Computed values

When the neutral Cu_i defect in CdSTe2Zn2 (C222) (supercell of 24 atoms) is calculated with HSE06, the calculated widest gap near the Fermi level is 0.537 eV and the calculated gap between filled and empty levels is 0.000 eV. We ran r2SCAN on the (110) surface of Sc4CoCu3 (P4/mmm) (4.5 Å film) and found that its net moment is 0.0 μB/atom. When Ni4Te3SO4 (I4mm) is calculated with r2SCAN, the density of states within about 0.4 eV of the Fermi level is 0.506 states/eV per atom, the spin polarisation near the Fermi level is -7.92 % and the largest spin moment on one atom is 1.359 μB. When Ti6PdBi (Pm-3) is calculated with r2SCAN+SOC, the density of states within about 0.4 eV of the Fermi level is 1.019 states/eV per atom. We ran PET-OMat-S (machine-learned potential) on As3B5PSb (R3m) and found that its lowest optical phonon at the zone centre (negative if imaginary) is 82.46 cm⁻¹. We ran PBEsol on a neutral Si vacancy in Pt2Ni2GeSi (P4mm) (24-atom cell, from the pure elements) and found that its defect formation energy is 3.2 eV. We ran PBEsol on N9Ta8V (Cc) (middle pair) and found that its density of states within about 0.4 eV of the Fermi level is 0.085 states/eV per atom. We ran HISS+SOC on the (010) facet of Cd2MgSTe2 (Cm) (thickness t = 11.0 Å) and found that its electron affinity is 3.5 eV. We ran HSE06 on LiNaPo (P4/nmm) and found that its calculated widest gap near the Fermi level is 1.915 eV and its calculated gap between filled and empty levels is 1.915 eV. We ran PET-OMat-S (machine-learned potential) on Ag3Au3Ga (P63/m) and found that its lowest optical phonon at the zone centre (negative if imaginary) is 47.40 cm⁻¹. We ran TM on Mg2O4Zr (C2/m) and found that its calculated band gap is 3.9 eV. We ran LDA on a neutral Zr-on-Al antisite in ScZrTiAl (P4/nmm) (32-atom cell, from the pure elements) (remark: doubtful: it includes the strain energy of another functional's geometry) and found that its defect formation energy is 1.4 eV. When the neutral v_Ba defect (8-fold site) in Ba3CrO5 (I4/mcm) (supercell of 36 atoms) is calculated with r2SCAN+rVV10, the net spin moment of the cell is 6 μB and the largest spin moment on one atom is 1.351 μB. When the neutral v_Ba defect (6-fold site) in Ag2Ba4Mg (P63/mmc) (42-atom supercell, elemental reference states) is calculated with SOGGA (remark: doubtful: it includes the strain energy of another functional's geometry), the defect formation energy is 0.7 eV. We ran r2SCAN on the Ga_V defect in t-LaO4V (1-in-6 replacement) and found that its lattice constant a is 7.460 Å, its lattice constant c is 6.601 Å, its mean distance from the doped site to its 4 nearest neighbours is 1.829 Å and its change in volume per atom is 0.700 %. When Sc4GeAs2Se (P2/m) is calculated with SevenNet-0 (machine-learned potential), the bulk modulus is 80 GPa. We ran r2SCAN+SOC on the neutral v_B defect in BBaPRu2 (I4mm) (supercell of 25 atoms) and found that its density of states within about 0.4 eV of the Fermi level is 0.521 states/eV per atom. We ran r2SCAN on the neutral C_i defect in La2P4PtRh3 (C222) (supercell of 30 atoms) and found that its largest shift of a host atom is 0.794 Å. When the neutral As_Al defect (site 1 of 2) in ordered Ga0.75Al0.25P0.375As0.625 (Pm) (supercell of 32 atoms) is calculated with LDA, the calculated gap between filled and empty levels is 0.000 eV. When a two-dimensional crystal of Al2Se5 (C2/m) (number of layers: 1) is calculated with LDA, the ionization energy is 5.6 eV. When the Nb_Y defect in AlB2-type B2Y (P6/mmm) (1-in-18 replacement) is calculated with vdW-DF-cx, the density of states within about 0.4 eV of the Fermi level is 0.327 states/eV per atom. We ran r2SCAN+D3(BJ) on the (100) facet of AlIn2Zr (I4/mmm) (thickness t = 4.1 Å) and found that its surface energy is 1.5 J/m2. When BNi2 (Pnma) is calculated with PET-OMat-S (machine-learned potential), the volume is 9 Å³/atom. As measured, BNi2 (I4/mcm) has a volume of 8.82 Å³/atom (diffraction). When a thin film exposing the (110) face of AlNbRhRu (t ≈ 8 Å, outermost Al atoms replaced with Ga) is calculated with LDA, the work function is 4.6 eV.